Calculated properties

According to PET-OMat-S (machine-learned potential), the tantalum germanide TaGe2 in P6222 has a V/N of 16.5 Å³ per atom. Measurements on it find a volume of 15.79 Å³/atom (diffraction).